Calculated properties

Q: What does GGA-PBE give for ordered Ga0.5Al0.5N (Cm) (-2% equibiaxial strain in (010))?
A: The V/N is 10.9 Å^3/atom.

Task: estimate the GGA-PBEsol result for Ni2CuAl3 (P4mm) (uniaxial [001] strain of +1.6%).
Answer: cell parameter a 3.005 Å, lattice constant c 8.273 Å, ρ_calc 5.819 g/cm^3, mean NN distance 2.450 Å, shortest Ni–X distance (X in the first shell) 2.386 Å and d_max from Ni to its first coordination shell 3.005 Å

Q: What does MACE-MPA-0 (machine-learned potential) give for PbZrO2Se (P4/mmm)?
A: The V/N is 19.8 Å^3/atom.

Task: estimate the RPBE result for Ti2PtAu (P4/mmm) (remark: doubtful).
Answer: avg. Fermi velocity v_F 3.070 10⁵ m/s

Task: estimate the PET-OMAD-S (machine-learned potential) result for Sn2Ge5Te7 (C2/m).
Answer: E_form -0.14 eV atom⁻¹

Task: estimate the PBE+D3(BJ) result for Li2Nb4O11 (C2/m) (at 6 GPa).
Answer: d_max from Nb to its first coordination shell 2.087 Å and (V − V_0)/V_0 -8.761 %

Q: What does DFT-LDA give for a freestanding sheet of VS2 (vanadium disulfide)?
A: The magnetization M is 0.17 μB/atom.

Task: estimate the r2SCAN meta-GGA result for ordered GaP0.8As0.2 (R3m).
Answer: electron effective mass m* 0.32 mₑ

Q: What does PET-MAD-S 1.6 (machine-learned potential) give for Cs2Pb2Cl3I3 (P-4m2) (under 1.5 GPa pressure)?
A: The V/N is 41.2 Å^3/atom.

Task: estimate the DFT-LDA result for rock-salt cadmium telluride.
Answer: density of states within about 0.2 eV of the Fermi energy 0.446 states/eV per atom and avg. Fermi velocity v_F 6.228 10⁵ m/s

Task: estimate the AIREBO (force field) result for C (carbon) (Fd-3m) (+1% equibiaxial strain in (110)).
Answer: V/N 5.7 Å^3/atom
Measurements on unstrained C (Fd-3m) find a volume of 5.67 Å³/atom (diffraction).

Q: What does GGA-PBEsol give for cubic Laves phase NbCr2 (+2% equibiaxial strain in (111))?
A: The V/N is 13.8 Å^3/atom.
When unstrained NbCr2 (Fd-3m) is measured, the volume is 14.13 Å³/atom (diffraction).

Q: What does MACE-MPA-0 (machine-learned potential) give for Sc3LaB (Pm-3m)?
A: The E_form is -0.03 eV atom⁻¹.

Q: What does HSEsol give for LiGe2N3 (Cmc21) (with the lattice vectors of LiSi2N3)?
A: The calculated lowest direct band-gap energy E_dir is 4.974 eV.
In experiments on unstrained LiGe2N3 (Cmc21), the band gap is 4.16 eV.

Task: estimate the DFT-LDA result for ZrWMo2Se2Te6 (Pm) (under 2 GPa pressure).
Answer: V/N 23.3 Å^3/atom

Task: estimate the Stillinger-Weber (force field) result for ordered Cd0.6Zn0.4Se (R3m) (+1% equibiaxial strain in (11-20)).
Answer: strain energy 1.701 meV/atom and mean in-plane stress σ_∥ (positive = tensile) 1.073 GPa

Task: estimate the PBE+D3(BJ) result for AlB7N7P (Imm2).
Answer: cell parameter a 2.619 Å, b lattice parameter 26.14 Å, lattice constant c 4.788 Å, ρ_calc 2.348 g/cm^3 and mean NN distance 1.513 Å

Task: estimate the GGA-PBEsol result for Ti5B2Si (I4/mcm).
Answer: density of states within about 0.4 eV of the Fermi energy 1.247 states/eV per atom

Task: estimate the r2SCAN+rVV10 result for brucite-type H2CoO2 (-0.5% equibiaxial strain in (0001)).
Answer: V/N 7.6 Å^3/atom

Task: estimate the GGA-PBE result for rutile-type iridium oxide.
Answer: density of states within about 0.2 eV of the Fermi energy 0.505 states/eV per atom

Task: estimate the GGA-PBE result for ordered Zr0.5Ti0.5Si (Pmm2) (under 10 GPa pressure).
Answer: density of states within about 0.2 eV of the Fermi energy 0.504 states/eV per atom

Task: estimate the vdW-DF2 result for VW2NbS8 (P3m1) (+2.25% biaxial strain in the (0001) plane, other dimensions held).
Answer: magnetization M 0.07 μB/atom

Q: What does GGA-PBE give for TiCoPtRu (Pmmm)?
A: The V/N is 13.7 Å^3/atom.

Task: estimate the DFT-LDA result for Ru5Pt (P-6m2).
Answer: density of states within about 0.2 eV of the Fermi energy 0.904 states/eV per atom